Crystal, Symmetry, Case, Method, Remark, Result, expt.
GdGa3O6, "R3, #146", +1.2% strain applied along the [0001] axis, r²SCAN, -, largest local spin magnetic moment μ_spin 6.899 μB; strain energy E_s 1.039 meV per atom; uniaxial stress σ (positive in tension) 2.570 GPa, -
CsRbAuBr, F-43m, -, PET-MAD-S 1.6+D3(BJ) (machine-learned potential), -, lowest zone-center optical phonon frequency (negative if imaginary) 54.47 1/cm, -
Ba2Ag2SeTeH2, "P4mm, #99", in the Ba2Ag2SeTeF2 lattice, r²SCAN, -, lowest zone-center optical phonon frequency (negative if imaginary) 40.48 1/cm, -
Au2Al2SSe3, C2, -, SOGGA11, doubtful: it relaxed to a cell whose proportions differ from the given one's by over 8%; without LO-TO splitting, top zone-centre optical mode 379 1/cm, -
SnTe, "Pnma, #62", -, rVV10, -, atomic volume 34.1 Å³ per atom, SnTe (Fm-3m): volume 31.11 Å³/atom (diffraction)
In2PbGeI4Br2, "Cm, #8", -, optB88-vdW, doubtful: it includes the strain energy of another functional's geometry, ΔE_mix vs. Cm InGeI2Br and Cm InPbI2Br 5.949 meV per atom, -
HfZrSe2Te2, "P-3m1, #164", +1% (0001) biaxial strain, r²SCAN+D3(BJ), without LO-TO splitting, top zone-centre optical mode 230 1/cm, -
rhombohedral Ni3C, -, -, r²SCAN, -, lowest zone-center optical phonon frequency (negative if imaginary) 135.3 1/cm, -
VPd2Au, "P4/mmm, #123", +0.75% strain applied along the [100] axis, SevenNet-0 (machine-learned potential), -, lowest zone-center optical phonon frequency (negative if imaginary) 74.39 1/cm, -
Sn2Ge3C, "P3m1, #156", "ε_biax = +2.4% in the (10-10) plane, all other strains zero", r²SCAN, without LO-TO splitting, top zone-centre optical mode 565 1/cm, -
ZrRhPdAu, "Pmmm, #47", -, MACE-MPA-0 (machine-learned potential), -, lowest zone-center optical phonon frequency (negative if imaginary) 114.2 1/cm, -
WPtAgAl, F-43m, -, r²SCAN, -, E_f 0.28 eV/atom, -
SrMgGa4, P-6m2, -, PET-OMAD-S (machine-learned potential), -, "C44 25.63 GPa; VRH Poisson's ratio 0.297; speed of sound (longitudinal, polycrystalline) 3.837 km s⁻¹; transverse wave speed c_T in a polycrystalline solid 2.060 km s⁻¹; Debye temperature from elastic wave velocities 249.7 K", -
CsRbLi2SnSe4, "P2, #3", -, optB86b-vdW, -, calculated E_gap 1.65 eV, -
GaAl2BSb4, P3m1, -, r²SCAN-L, -, D(E) averaged from about 0.2 eV below to about 0.2 eV above E_F 0.035 states/eV per atom, -
Er2O2S, P-3m1, -, HISS, -, net spin moment 1.20 μ_B/atom, -